Simulation summary

Q: What does r2SCAN meta-GGA give for B3MnTa [Cmcm, #63]?
A: The largest atomic moment is 2.25 μB, the magnetisation is 0.00 T, the size of the spin polarisation at Fermi level is 0.00 % and the lead of parallel spins over the best other order is -13 meV per magnetic atom.

Task: estimate the r2SCAN+U result for O6TiV2 [Cm, #8].
Answer: volume 11 Å³ per atom

Q: What does r2SCANh give for Sr8Pt8PoTe7O48 [P312]?
A: The energy of formation is -1.5 eV per atom.

Q: What does DFT-LDA give for Mo4Ta3Ti2 [I4/mmm, #139]?
A: The volume is 16 Å³ per atom.

Q: What does HSE06 hybrid DFT give for PbTiO4 [I41md]?
A: The calculated least direct gap is 2.52 eV.

Task: estimate the r2SCAN meta-GGA result for Co2IrSc5(102) [I4/mcm, #140].
Answer: surface energy 1.4 J/m²

Experimentally, Ti5Si3 (P63/mcm) has a shear modulus of 96 GPa (single crystal, Hill average of elastic constants measured by resonance) and a Young's modulus of 235 GPa (polycrystal, nanoindentation at 50 mN).
Task: estimate the r2SCAN meta-GGA result for pentatitanium trisilicide (Ti5Si3) [P6_3/mcm, #193].
Answer: shear modulus 103 GPa and Young's modulus 250 GPa

Q: What does r2SCAN+rVV10 give for HgTe2Zn [I-42d, #122]?
A: The volume is 31 Å³ per atom.

Q: What does r2SCAN+rVV10 give for beryllium diphosphide (BeP2) [C2/c, #15]?
A: The volume is 16 Å³ per atom.

Q: What does r2SCAN meta-GGA give for MoSiTi [Pnma, #62] (elements: metals)?
A: The energy of the cheapest swap of two unlike atoms is 0.58 eV.

Q: What does r2SCAN meta-GGA give for B4Se7Sr [Pmn2_1, #31]?
A: The energy of formation is -0.5 eV per atom.

Q: What does r2SCAN meta-GGA give for NaPt4Si4(100) [I422, #97]?
A: The surface energy is 1.1 J/m².

Q: What does r2SCAN meta-GGA give for Ni3RuSc4(110) [P4/mmm, #123] (remark: on (110), with the saddle 0.98 eV below the gas)?
A: The barrier to splitting gaseous H2S in r2SCAN is 0.00 eV.

Task: estimate the HSE06 hybrid DFT result for La17MoO36Sc6 [P1, #1] (remark: the magnetic order is undecided).
Answer: largest atomic moment 1.79 μB and magnetisation 0.04 T

Task: estimate the r2SCAN, against HSE06's band edges result for Tl on Pb's site in Pb2ZrTiO6 [I4mm].
Answer: defect's donor level, below the conduction-band bottom 2.71 eV, defect's deepest level, from the nearer band edge 0.69 eV and dopant acceptor level above the valence-band top 0.69 eV

Task: estimate the r2SCAN+U+rVV10 result for inverse spinel NiFe2O4 [Imma].
Answer: calculated band gap 1.7 eV

Q: What does G₀W₀@r2SCAN (with r2SCAN's spin-orbit coupling added) give for Cd2SeTe [P-4m2, #115]?
A: The calculated excess of the least direct gap over the band gap by G0W0 with spin-orbit coupling is 0.00 eV.

Task: estimate the r2SCAN meta-GGA result for GaIn3P4 [P-43m, #215].
Answer: shear modulus 38 GPa and Young's modulus 98 GPa

Q: What does r2SCAN+U give for O12W2Y5 [C2/m, #12] (remark: the magnetic order is undecided)?
A: The net moment is 0.1 μB per atom.

Q: What does HSE06+D3 give for BiSb3Te6 [R3m, #160]?
A: The energy of formation is -0.2 eV per atom.

Q: What does r2SCAN+rVV10 give for HgSe3Sr2 [Cc, #9]?
A: The net moment is 0.0 μB per atom.

Task: estimate the r2SCAN+rVV10 result for As7In24IrSe24 [Cm, #8].
Answer: bulk modulus 33 GPa

Q: What does r2SCAN meta-GGA give for B2 HfRh(221)?
A: The work function is 3.7 eV.

Experiment gives Cu2ZnSnS4 (tetragonal) a density of 4.55 g/cm³ (calculated from X-ray cell).
Task: estimate the HSE06 hybrid DFT result for copper zinc tin sulphide (Cu2ZnSnS4) [Pmn2_1, #31].
Answer: calculated least direct gap 1.34 eV, calculated band gap with spin-orbit coupling 1.34 eV, density 4.51 g/cm³ and energy above competing phases 7 meV/atom